First-principles data

Compound & Symmetry & System & Method & Remark & Result & lab value \\
\hline
hexagonal close-packed Ru & - & +1.5% biaxial strain in the (0001) plane & optB86b-vdW & without LO-TO splitting & highest-frequency Γ mode without LO–TO splitting 263 1/cm & - \\
Mg3CdSeTe3 & Pmm2 & - & PBEsol & - & v_t (polycrystal) 1.732 km s⁻¹; Debye temperature from elastic constants 183.2 K & - \\
Zn5MgSe3Te3 & P3m1 & - & PBE+U & - & V/N 26.9 Å³ per atom & - \\
MoNb & Cmmm & - & PBE & - & V/N 16.7 Å³ per atom & - \\
HfZrCu & I4mm & - & MACE-MPA-0 (machine-learned potential) & - & formation energy from the elements -0.15 eV per atom & - \\
IrPt2PdSi4 & Pm & - & PET-OMAD-S (machine-learned potential) & without LO-TO splitting & highest-frequency Γ mode without LO–TO splitting 415 1/cm & - \\
PbSi4C3Ge2 & R3m & - & r²SCAN+rVV10 & - & density of states within about 0.2 eV of the Fermi energy 0.141 states/eV per atom & - \\
W3CP2 & R32 & - & PBE & - & density of states within about 0.2 eV of the Fermi energy 0.400 states/eV per atom; shear modulus (VRH average) 140.2 GPa; Young's modulus (Voigt–Reuss–Hill average) 358.9 GPa; elastic stiffness coefficient c11 403.2 GPa; elastic stiffness coefficient c12 176.6 GPa; elastic stiffness coefficient c13 197.5 GPa & - \\
BiTl2SbTe4 & C2/m & - & PBEsol & doubtful: the gap is so narrow that the bands may be crossed or inverted & calculated minimum direct energy gap 0.069 eV & - \\
trigonal Se & - & - & HSE06 & - & calculated minimum direct energy gap 1.819 eV & smallest direct gap = 1.95 eV (at an unstated temperature) \\
NiCo5 & P2/m & - & WC & - & density of states within about 0.2 eV of the Fermi energy 1.084 states/eV per atom; spin polarization P close to the Fermi level -71.51 %; largest atomic spin magnetic moment 1.699 Bohr magnetons & - \\
Fe & Fm-3m & +0.8% biaxial strain in the (001) plane & r2SCAN & doubtful & density of states within about 0.2 eV of the Fermi energy 1.557 states/eV per atom; Fermi velocity averaged over the Fermi surface 3.843 10⁵ m/s & - \\
Mn3Sn & P63/mmc & - & PBE & - & largest atomic spin magnetic moment 1.816 Bohr magnetons & ordered moment = 3 μB (for Mn, by neutron diffraction) \\
Al3GaN4 & P-43m & - & PBE & - & V/N 11.0 Å³ per atom & - \\
Pd2As & Cmc2_1 & -0.75% biaxial strain in the (001) plane & r2SCAN & - & density of states within about 0.4 eV of the Fermi energy 0.352 states/eV per atom; E(ε) − E(0) 0.770 meV atom⁻¹; mean in-plane normal stress in the tension-positive convention -0.962 GPa & - \\
AlB2N3 & P6_3mc & +1% biaxial strain in the (0001) plane & HSE06@PBE & - & calculated minimum direct energy gap 6.668 eV & - \\